First-principles data

DD-RSH-CAM gives CsK2Sb (space group Fm-3m) a computed E_g of 1.7 eV. Measurements on it find a band gap of 1.0 eV (cubic, AlCu2Mn type, p-type).
HSE06 predicts that lutetium indium sulfide (Lu2In2S) (space group R-3m, rhombohedral) (fixed Sc2In2S cell) has a computed E_g of 0.0 eV.
TASK gives lithium bismuth sulfide (LiBiS2) (space group R-3m, rhombohedral) a computed E_g of 2.4 eV.
HSE06 predicts that SiIn (space group Amm2, orthorhombic) (remark: doubtful: it relaxed to a cell whose proportions differ from the given one's by over 8%) has a computed E_g of 0.0 eV.
PBEsol gives Nb4Rh4Ga2BiSb (space group I-4) a computed E_g of 0.4 eV.
HSE06 gives VWGe2Si2 (space group C2/m, monoclinic) a computed E_g of 0.0 eV.
TPSSh gives strontium calcium mercury fluoride (SrCaHgF6) (space group Imm2, orthorhombic) a computed E_g of 4.4 eV.
HSE06 predicts that KRbMg3GeP4 (space group P2, monoclinic) (uniaxial strain ε = -1.2% along [001]) has a computed E_g of 1.6 eV.
PBEsol gives indium gallium aluminum arsenide (InGaAlAs3) (space group Cc, monoclinic) (fixed InGaAlP3 cell) a computed E_g of 1.2 eV.
SG4 gives ZnTe (space group F-43m) (+2.4% uniaxial strain along [110], other dimensions held) a computed E_g of 1.1 eV. When unstrained ZnTe (F-43m) is measured, the band gap is 2.39 eV (2 K).
HSE12 gives Ga3P2Sb (space group Cm, monoclinic) a computed E_g of 0.9 eV. In the lab, Ga3P2Sb (alloy, F-43m) shows a band gap of 1.65 eV (film).
WC gives Zr2WAu (space group Fm-3m) a computed E_g of 0.0 eV.
TASK gives fluorine (space group Cmce, orthorhombic) (under 3 GPa) a computed E_g of 4.4 eV.
HSE06 predicts that Sn2CGe (space group I-42d) has a computed E_g of 0.5 eV.
HSE06 predicts that Cd5SnS5Te (space group P3m1, trigonal) (fixed Pb5SnS5Te cell) has a computed E_g of 1.4 eV.
r2SCAN gives the Ti-Zn-Rh compound TiZn6Rh (space group Fm-3m, cubic) a computed E_g of 0.0 eV.
TASK predicts that rubidium tin hydride (RbSnH) (space group P21/m, monoclinic) has a computed E_g of 1.3 eV.
r2SCAN predicts that strontium beryllium phosphide (SrBe2P2) (space group P-3m1, trigonal) has a computed E_g of 0.9 eV.
HSE06 gives SrCaMg4Si2Sn2 (space group Amm2) (on the lattice of SrCaMg4Ga2Sn2) a computed E_g of 0.0 eV.
GW (G0W0@r2SCAN) gives hafnium vanadium iodide (HfVI6) (space group C2/m, monoclinic) (under biaxial strain of +1.5% in the (0001) plane, other dimensions fixed) a computed E_g of 2.1 eV.
HSEsol predicts that Cu4BP (space group P4/mmm, tetragonal) (fixed Ni4BP cell) has a computed E_g of 0.0 eV.
CAM-B3LYP predicts that Cd3Mg2SeTe4 (space group I-4m2) has a computed E_g of 4.3 eV.
LDA+U predicts that lithium gallium scandium oxide (Li2GaScO4) (space group I-4, tetragonal) has a computed E_g of 4.3 eV.
GW (G0W0@PBE) gives rubidium tribromide (space group P-1, triclinic) (fixed KBr3 cell) a computed E_g of 4.0 eV.